Calculations on Sr2ScO3Cl in No. 129 (-3% uniaxial strain along [110]) with MS1 yield a theoretical smallest direct gap of 4.747 eV.
With PBEsol, we obtain for LaCoAl5 in No. 123 (remark: without LO-TO splitting) a top optical phonon of 381 cm-1.
With PBEsol, we obtain for Au2In in No. 140 a lowest optical phonon at the zone centre (negative if imaginary) of 33.19 cm⁻¹, a resistivity from phonons at 300 K (in the basal plane) of 13.00 μΩ cm, a resistivity from phonons at 300 K (along c) of 8.402 μΩ cm, an electron-phonon coupling constant λ of 0.410 and an electrons' mean free path at 300 K of 12.08 nm.
With PET-OMat-S (machine-learned potential), we obtain for Zr4AgGa in No. 97 a volume of 21 Å³/atom.
Calculations on Zn4S2SeTe in No. 115 with PBEsol (remark: doubtful) yield a mean electronic relative permittivity of 7.286, a mean lattice thermal conductivity at 300 K of 11.60 W/(m K), a lattice thermal conductivity across the c axis at 300 K of 12.84 W/(m K), a lattice thermal conductivity along the c axis at 300 K of 9.117 W/(m K), a mean lattice thermal conductivity at 300 K with a single isotope of each element of 12.07 W/(m K) and a long-wavelength refractive index (mean over directions) of 2.699.
Calculations on TaNbCN in No. 160 with PET-OMAD-S (machine-learned potential) yield an energy of formation of -1.0 eV/atom.
With r²SCAN, we obtain for WTaAl2 in No. 65 a density of states within about 0.2 eV of the Fermi level of 0.564 states/eV per atom and a mean Fermi velocity of 5.817 10⁵ m/s.
Calculations on Cu2SiS3 in Cmc21 (-1% uniaxial strain along [100]) with B3LYP yield a theoretical smallest direct gap of 2.937 eV, an energy relative to the unstrained cell of 0.566 meV/atom and a uniaxial stress, positive in tension of -0.988 GPa. Experimentally, unstrained Cu2SiS3 (Cc) has a band gap of 2.56 eV (powder).
With r²SCAN, we obtain for RbNbSe3 in No. 36 (on the lattice of RbNbS3) (remark: doubtful: so small a gap may close between the k-points) a theoretical band gap of 0.1 eV.
Calculations on ZrTe2 in R-3m (+1% biaxial strain in the (0001) plane) with BEEF-vdW yield a density of states within about 0.2 eV of the Fermi level of 0.279 states/eV per atom, a mean Fermi velocity of 3.958 10⁵ m/s, an energy relative to the unstrained cell of 0.946 meV/atom and a mean in-plane stress, positive in tension of 0.603 GPa.
Calculations on LaScPt2Zn in No. 119 with r2SCAN+SOC yield an energy of formation of -1.1 eV/atom.
Calculations on LaZnAl in Imm2 (+2% biaxial strain in the (001) plane) with HSE06 yield a density of states within about 0.2 eV of the Fermi level of 0.308 states/eV per atom, an energy relative to the unstrained cell of 6.686 meV/atom and a mean in-plane stress, positive in tension of 2.291 GPa.